Within GGA-PBE, BeSO₄ in C222₁ is found to have a mean atomic volume of 12 Å³/atom. In the lab, BeSO4 (I-4) shows a volume of 11.59 Å³/atom (diffraction).